## CoMoVTi in P4mm, substitutional Au on the Co site (Au_Co), substituted fraction x = 1/8
GGA-PBEsol results
electronic density of states near the Fermi level (within about 0.4 eV): 0.988 states/eV per atom

## Y6Te3Se2 in C2/m
optPBE-vdW results
electronic density of states near the Fermi level (within about 0.4 eV): 0.639 states/eV per atom

## AlTa4S8 in F-43m, substitutional Br on the S site (BrS) (3-fold site), x_Br = 3.12%
HSE results
remark: doubtful: the cells may differ in a second way, such as a distortion that only some of them made, so their differences needn't come from the stated change
electronic density of states near the Fermi level (within about 0.4 eV): 0.164 states/eV per atom

## ZrWMo2S8 in P-6m2, N substituting for S (site 1 of 4), 1 in 24
HSE06+D3(BJ) results
remark: doubtful: the cells may differ in a second way, such as a distortion that only some of them made, so their differences needn't come from the stated change
electronic density of states near the Fermi level (within about 0.4 eV): 0.082 states/eV per atom

## In8Mg4Ba in C2/m, neutral native Mg interstitial (Mg_i), 26-site supercell
DFT-LDA results
remark: doubtful
electronic density of states near the Fermi level (within about 0.4 eV): 0.384 states/eV per atom

## VCo9Al2 in P4/mmm, neutral Al-on-V antisite, 48-atom cell
r²SCAN results
remark: doubtful
electronic density of states near the Fermi level (within about 0.4 eV): 0.696 states/eV per atom
spin polarization around the Fermi energy: -49.99 %
maximum site-projected spin moment: 1.600 μ_B

## AuK2Br4 in P4/mmm
r²SCAN results
electronic density of states near the Fermi level (within about 0.4 eV): 0.312 states/eV per atom

## MnFe4CoNi2 in P2/m, neutral Mn-on-Ni antisite, 32-atom cell
r²SCAN results
electronic density of states near the Fermi level (within about 0.4 eV): 0.861 states/eV per atom
spin polarization around the Fermi energy: -46.94 %
total spin magnetic moment of the cell: 69.71 μ_B
maximum site-projected spin moment: 3.224 μ_B

## Heusler AlCo2Nb
r²SCAN results
electronic density of states near the Fermi level (within about 0.4 eV): 0.249 states/eV per atom
spin polarization around the Fermi energy: 90.40 %
maximum site-projected spin moment: 1.181 μ_B
experiment: ordered moment 0.67 μB (for Co)

## AlRuZr in P31m, neutral Al vacancy (VAl), 27-site supercell
rev-vdW-DF2 results
electronic density of states near the Fermi level (within about 0.4 eV): 0.678 states/eV per atom

## Sn4GeSi7 in Cm, neutral Sn vacancy (VSn) (site 4 of 4), 36-site supercell
r²SCAN results
electronic density of states near the Fermi level (within about 0.4 eV): 0.100 states/eV per atom

## Sn5Sc3 in P-62m
r²SCAN results
electronic density of states near the Fermi level (within about 0.4 eV): 0.706 states/eV per atom

## Mn4MoTi in F-43m, substitutional Sc on the Ti site (ScTi), substituted fraction x = 1/4
HSE results
electronic density of states near the Fermi level (within about 0.4 eV): 0.760 states/eV per atom

## AgPd2W in P4/mmm
v2-sregTM results
electronic density of states near the Fermi level (within about 0.4 eV): 0.548 states/eV per atom

## HfTe2 in C2/m
r2SCAN+D3(BJ) results
electronic density of states near the Fermi level (within about 0.4 eV): 0.194 states/eV per atom

## PdHfGe in P63mc, neutral Hf vacancy (VHf), 36-site supercell
TM results
electronic density of states near the Fermi level (within about 0.4 eV): 0.392 states/eV per atom

## Pt2Pd9Ag in P4/mmm
HSE results
electronic density of states near the Fermi level (within about 0.4 eV): 1.056 states/eV per atom

## 1T-ZrTe2, substitutional Sr on the Zr site (SrZr), substituted fraction x = 1/9
rev-vdW-DF2 results
remark: doubtful
electronic density of states near the Fermi level (within about 0.4 eV): 0.328 states/eV per atom

## AlGa7N5As3 in P1, substitutional P on the N site (PN) (site 3 of 5), substituted fraction x = 1/10
HSE results
electronic density of states near the Fermi level (within about 0.4 eV): 0.050 states/eV per atom

## ZrNbFe4 in F-43m
mBEEF results
electronic density of states near the Fermi level (within about 0.4 eV): 0.857 states/eV per atom
spin polarization around the Fermi energy: -20.79 %
maximum site-projected spin moment: 1.993 μ_B

## YLa2Mg in C2/m, neutral Y vacancy (VY), 32-site supercell
optPBE-vdW results
electronic density of states near the Fermi level (within about 0.4 eV): 1.373 states/eV per atom

## AlIn5As3Sb3 in Amm2, substitutional S on the As site (SAs) (next to 6 In), substituted fraction x = 1/12
DFT-LDA results
electronic density of states near the Fermi level (within about 0.4 eV): 0.369 states/eV per atom

## Bi3Se4 in R-3m, substitutional P on the Se site (PSe) (6-fold site), substituted fraction x = 1/16
DFT-LDA results
electronic density of states near the Fermi level (within about 0.4 eV): 0.364 states/eV per atom

## RuNb3Zr in R3m
GGA-PBEsol results
electronic density of states near the Fermi level (within about 0.4 eV): 0.840 states/eV per atom
formation energy referenced to the R-3m phases of Zr4Ru and Nb4Ru: 62.15 meV atom⁻¹